Computed values

Formula; Symmetry; Functional; Result; expt.
rhombohedral BaTiO3; R3m; SevenNet-l3i5 (machine-learned potential); "c44 28.76 GPa; Poisson's ratio from the Hill-averaged bulk and shear moduli 0.328; longitudinal sound velocity vl (polycrystalline) 5.009 km s⁻¹; polycrystalline transverse sound velocity 2.532 km s⁻¹; ΘD (elastic) 354.4 K"; "BaTiO3 (P4mm): longitudinal speed of sound = 5470 m/s, or 5.47 km/s (298 K, poled ceramic, along poling axis, constant D (piezoelectrically stiffened)), transverse speed of sound = 3160 m/s (298 K, poled ceramic, constant D (piezoelectrically stiffened)); BaTiO3 (tetragonal, P4mm): Poisson's ratio = 0.332 (293 K, polycrystal average from single-crystal data)"
Sr4CaCdN2Bi2; P4/mmm, tetragonal; PBEsol; "c44 43.80 GPa; Poisson's ratio from the Hill-averaged bulk and shear moduli 0.199; longitudinal sound velocity vl (polycrystalline) 4.136 km s⁻¹; polycrystalline transverse sound velocity 2.535 km s⁻¹; ΘD (elastic) 283.3 K"; -
Cu2STe; I-42d; PET-OMAD-S (machine-learned potential); "c44 8.03 GPa; Poisson's ratio from the Hill-averaged bulk and shear moduli 0.461"; -
PtPd5; P-6m2; EAM (force field); "c44 38.15 GPa; Poisson's ratio from the Hill-averaged bulk and shear moduli 0.380; longitudinal sound velocity vl (polycrystalline) 4.551 km s⁻¹; polycrystalline transverse sound velocity 2.005 km s⁻¹; ΘD (elastic) 274.4 K"; -
Ir-Co compound IrCo6; P-6m2, hexagonal; PET-OMat-S (machine-learned potential); "c44 85.88 GPa; Poisson's ratio from the Hill-averaged bulk and shear moduli 0.269"; -
Sr4PbSe5; I4/m; SevenNet-l3i5 (machine-learned potential); "c44 14.68 GPa; Poisson's ratio from the Hill-averaged bulk and shear moduli 0.281; longitudinal sound velocity vl (polycrystalline) 3.671 km s⁻¹; polycrystalline transverse sound velocity 2.025 km s⁻¹; ΘD (elastic) 213.6 K"; -
Ta5W4Pd; P4/mmm; EAM (force field); "c44 111.5 GPa; Poisson's ratio from the Hill-averaged bulk and shear moduli 0.324; longitudinal sound velocity vl (polycrystalline) 4.487 km s⁻¹; polycrystalline transverse sound velocity 2.291 km s⁻¹; ΘD (elastic) 297.4 K"; -
Co-Ni-Cu compound Co2NiCu2; R-3m, rhombohedral; PET-OMat-S (machine-learned potential); "c44 59.02 GPa; Poisson's ratio from the Hill-averaged bulk and shear moduli 0.317; longitudinal sound velocity vl (polycrystalline) 5.492 km s⁻¹; polycrystalline transverse sound velocity 2.841 km s⁻¹; ΘD (elastic) 423.3 K"; -
Ir3Ni; P4/mmm; PET-OMat-S (machine-learned potential); "c44 206.2 GPa; Poisson's ratio from the Hill-averaged bulk and shear moduli 0.259; longitudinal sound velocity vl (polycrystalline) 5.177 km s⁻¹; polycrystalline transverse sound velocity 2.952 km s⁻¹; ΘD (elastic) 408.9 K"; -
ordered Mg0.5Hg0.5O; R-3m, rhombohedral; MACE-MPA-0+D3(BJ) (machine-learned potential); "c44 5.36 GPa; Poisson's ratio from the Hill-averaged bulk and shear moduli 0.363"; -
manganese diantimonide (MnSb2); Pa-3, cubic; r²SCAN; "c44 23.20 GPa; maximum local spin moment 3.663 μB; Poisson's ratio from the Hill-averaged bulk and shear moduli 0.295; longitudinal sound velocity vl (polycrystalline) 3.796 km s⁻¹; polycrystalline transverse sound velocity 2.046 km s⁻¹; ΘD (elastic) 235.0 K"; MnSb2 (Pnnm): ordered moment = 2.7 μB (for Mn, 4 K, powder neutron diffraction)
Ti-Ta-Nb compound TiTa4Nb5; P4/mmm, tetragonal; PET-OMat-S (machine-learned potential); "c44 8.84 GPa; Poisson's ratio from the Hill-averaged bulk and shear moduli 0.454; longitudinal sound velocity vl (polycrystalline) 4.036 km s⁻¹; polycrystalline transverse sound velocity 1.175 km s⁻¹; ΘD (elastic) 151.8 K"; -
Ni3GeSe4; I-42m; MACE-MPA-0 (machine-learned potential); "c44 29.85 GPa; Poisson's ratio from the Hill-averaged bulk and shear moduli 0.395; longitudinal sound velocity vl (polycrystalline) 4.051 km s⁻¹; polycrystalline transverse sound velocity 1.688 km s⁻¹; ΘD (elastic) 210.2 K"; -
Ca2SCl2; R-3m, rhombohedral; MACE-MPA-0+D3(BJ) (machine-learned potential); "c44 6.63 GPa; Poisson's ratio from the Hill-averaged bulk and shear moduli 0.286"; -
MgCo5Ga4; P4/mmm; MACE-MPA-0 (machine-learned potential); "c44 97.89 GPa; Poisson's ratio from the Hill-averaged bulk and shear moduli 0.295; longitudinal sound velocity vl (polycrystalline) 5.566 km s⁻¹; polycrystalline transverse sound velocity 2.999 km s⁻¹; ΘD (elastic) 431.5 K"; -
V-Mo-Pd compound V2MoPd; P4/mmm, tetragonal; PET-OMAD-S (machine-learned potential); "c44 70.92 GPa; Poisson's ratio from the Hill-averaged bulk and shear moduli 0.342; longitudinal sound velocity vl (polycrystalline) 5.781 km s⁻¹; polycrystalline transverse sound velocity 2.831 km s⁻¹; ΘD (elastic) 392.9 K"; -
Sr-Sc-In compound SrScIn; P4/nmm, tetragonal; PET-OMAD-S (machine-learned potential); "c44 15.74 GPa; Poisson's ratio from the Hill-averaged bulk and shear moduli 0.276; longitudinal sound velocity vl (polycrystalline) 3.605 km s⁻¹; polycrystalline transverse sound velocity 2.004 km s⁻¹; ΘD (elastic) 211.4 K"; -
Sr2RhAuN; P4/mmm; PET-OMat-S (machine-learned potential); "c44 20.79 GPa; Poisson's ratio from the Hill-averaged bulk and shear moduli 0.283; longitudinal sound velocity vl (polycrystalline) 3.912 km s⁻¹; polycrystalline transverse sound velocity 2.152 km s⁻¹; ΘD (elastic) 253.4 K"; -
TiPd4; I4/m; PET-MAD-S 1.6 (machine-learned potential); "c44 84.63 GPa; Poisson's ratio from the Hill-averaged bulk and shear moduli 0.341; longitudinal sound velocity vl (polycrystalline) 4.750 km s⁻¹; polycrystalline transverse sound velocity 2.336 km s⁻¹; ΘD (elastic) 316.7 K"; -
CaHgI2 (calcium mercury iodide); R-3m, rhombohedral; PET-OMat-S (machine-learned potential); "c44 0.62 GPa; Poisson's ratio from the Hill-averaged bulk and shear moduli 0.260; longitudinal sound velocity vl (polycrystalline) 1.339 km s⁻¹; polycrystalline transverse sound velocity 0.763 km s⁻¹; ΘD (elastic) 69.17 K"; -
Ba-Pt-Ga compound BaPtGa3; I4mm, tetragonal; PET-MAD-S 1.6 (machine-learned potential); "c44 34.24 GPa; Poisson's ratio from the Hill-averaged bulk and shear moduli 0.307; longitudinal sound velocity vl (polycrystalline) 3.593 km s⁻¹; polycrystalline transverse sound velocity 1.895 km s⁻¹; ΘD (elastic) 225.5 K"; -
CuAgTlAlS4; I-4, tetragonal; MACE-MPA-0+D3(BJ) (machine-learned potential); "c44 25.61 GPa; frequency of the highest optical mode at Γ in the computed cell 411.6 cm⁻¹; ΔH_mix relative to Ag2TlAlS4 (I-4) and Cu2TlAlS4 (I-4) -2.990 meV atom⁻¹; Poisson's ratio from the Hill-averaged bulk and shear moduli 0.383; longitudinal sound velocity vl (polycrystalline) 4.149 km s⁻¹; polycrystalline transverse sound velocity 1.805 km s⁻¹"; -
TaNb6C2N5; P-6m2, hexagonal; SevenNet-0 (machine-learned potential); "c44 108.4 GPa; Poisson's ratio from the Hill-averaged bulk and shear moduli 0.296"; -
ZrNbAlC; P-3m1; MACE-MPA-0 (machine-learned potential); "c44 90.98 GPa; Poisson's ratio from the Hill-averaged bulk and shear moduli 0.247; longitudinal sound velocity vl (polycrystalline) 6.559 km s⁻¹; polycrystalline transverse sound velocity 3.802 km s⁻¹; ΘD (elastic) 499.2 K"; -